DFT results

Q: What does DFT (PBE) give for BaAg2As2 (space group I4/mmm)?
A: The volume is 24.3 Å³ per atom.
When it is measured, the volume is 23.02 Å³/atom (295 K, diffraction).

Task: estimate the DFT (PBEsol) result for CuAu-ordered Ga₀.₅Al₀.₅N.
Answer: volume 10.9 Å³ per atom

Q: What does PET-OMAD-S (machine-learned potential) give for CsCl-type HgLi?
A: The volume is 17.2 Å³ per atom.
In the lab, HgLi (Pm-3m) shows a volume of 17.76 Å³/atom (diffraction).

Q: What does r2SCAN meta-GGA give for AlSb?
A: The volume is 29.6 Å³ per atom.
Experimentally, it has a volume of 28.86 Å³/atom (diffraction).

Q: What does DFT (PBEsol) give for rhombohedral C₂SiTi (space group R3m, no. 160) (+2% uniaxial strain parallel to [1-100])?
A: The volume is 11.7 Å³ per atom.

Task: estimate the CHGNet 0.3.0 (machine-learned potential) result for Ag (biaxially strained by +0.75% in the (001) plane).
Answer: volume 18.1 Å³ per atom
In the lab, unstrained Ag (Fm-3m) shows a volume of 17.05 Å³/atom (293 K, diffraction).

Q: What does WC give for cubic BP (biaxially strained by +1.5% in the (001) plane)?
A: The volume is 12.1 Å³ per atom.
In the lab, unstrained BP (F-43m) shows a volume of 11.68 Å³/atom (diffraction).

Q: What does DFT (PBEsol) give for ceria (CeO₂) (at a pressure of 2 GPa)?
A: The volume is 13.0 Å³ per atom.
When CeO2 (Fm-3m) at ambient pressure is measured, the volume is 13.19 Å³/atom (295 K, diffraction).

Task: estimate the PET-OMat-S (machine-learned potential) result for AgTi3 (space group I4/mmm).
Answer: volume 17.1 Å³ per atom
Measurements on AgTi3 (P4/mmm) find a volume of 17.31 Å³/atom (diffraction).

Task: estimate the PET-OMAD-S (machine-learned potential) result for orthorhombic PtSi (space group Pnma).
Answer: volume 14.9 Å³ per atom
As measured, it has a volume of 14.95 Å³/atom (diffraction).

Q: What does r2SCAN meta-GGA give for rock salt CTi (space group Fm-3m, no. 225)?
A: The volume is 10.2 Å³ per atom.
In the lab, CTi (Fm-3m) shows a volume of 10.13 Å³/atom (diffraction).

Task: estimate the DFT (PBEsol) result for monteponite (CdO) (+0.8% uniaxial strain parallel to [111]).
Answer: volume 12.9 Å³ per atom
When unstrained CdO (Fm-3m) is measured, the volume is 12.94 Å³/atom (diffraction).

Q: What does PET-OMAD-S (machine-learned potential) give for monoclinic AgAl₂Cu (space group P2/m, no. 10)?
A: The volume is 14.7 Å³ per atom.

Q: What does PET-OMAD-S (machine-learned potential) give for hexagonal AlNTi₂ (space group P6₃/mmc, no. 194) (at a pressure of 5 GPa)?
A: The volume is 12.5 Å³ per atom.

Q: What does PET-OMAD-S (machine-learned potential) give for trigonal CaCd₂P₂ (space group P-3m1, no. 164) (biaxially strained by +1.2% in the (0001) plane)?
A: The volume is 22.0 Å³ per atom.
Experiment gives unstrained CaCd2P2 (P-3m1) a volume of 22.28 Å³/atom (diffraction).

Q: What does DFT (PBE) give for EuGe2-type CaSi₂?
A: The volume is 21.6 Å³ per atom.
In experiments on it, the volume is 22.25 Å³/atom (diffraction).